Sr₂Al₂O₅ (Ima2, No. 46) by r2SCAN => V/N 12 Å³ per atom
RbY3F10 (Fm-3m) by r2SCAN => V/N 14 Å³ per atom; vs measured: RbY3F10 (P63mc): volume = 13.91 Å³/atom (293 K, diffraction)
Y₃GeO₇ (C222₁, No. 20) by r2SCAN => V/N 13 Å³ per atom
Sr₂Cu(SeO₃)₃ (P-1, No. 2) by r2SCAN => V/N 15 Å³ per atom